1. WMoCuAl5 (No. 123), Al_Cu^0, 32-atom cell: PBE (remark: doubtful) density of states within about 0.4 eV of the Fermi energy 0.242 states/eV per atom
2. Al2CTe (R3m), (11-20) surface, 7.3 Å film: PBE electron affinity 3.8 eV
3. WHfMo2S5Se3 (Pm): r²SCAN (remark: doubtful: it includes the strain energy of another functional's geometry) energy of mixing ΔE_mix (reference states: WMo3S5Se3 and WHf3S5Se3, both in space group Pm) 37.67 meV/atom
4. WS2 (No. 194), two-dimensional (2D) nanosheet, 1 layer: rVV10 electron affinity 4.1 eV [experiment: WS2 (R3m): electron affinity 3.62 eV (film, 1 layer, inverse photoemission with UPS)]
5. Ge3Br2I4 (P-3m1): rev-vdW-DF2 cell parameter a 4.170 angstrom, c 20.17 angstrom
6. Sc3Al2InN6 (No. 8): PET-MAD-S 1.6 (machine-learned potential) maximum phonon frequency at Γ (simulation cell) 699.5 cm⁻¹, energy of mixing ΔE_mix (reference states: Sc5InN6 and Al5InN6, both in space group C2/m) 53.03 meV/atom
7. TaWTi6C8 (No. 10): PBEsol E_f -0.8 eV per atom
8. β-Ag2Te (No. 14), (010) facet, 4.5 Å film: PBE E_vac − E_VBM 4.3 eV
9. orthorhombic GeS (No. 62): PBE0@PBE calculated min. direct gap 2.412 eV [experiment: smallest direct gap 1.6 eV (single crystal, room-temperature absorption)]
10. InAlN2 (P3m1), (11-20) surface, 5.0 Å film: r²SCAN mean nearest-neighbour distance 1.929 angstrom, film thickness (nucleus to nucleus) 3.758 angstrom, minimum distance between any two atoms 1.780 angstrom
11. PbSi3C4 (No. 156): PBEsol conduction-band effective mass 0.34 m0
12. CdGeO3 (No. 167): r²SCAN cell volume per atom 10 Å³ per atom [experiment: CdGeO3 (C2/c): volume 13.41 Å³/atom (diffraction)]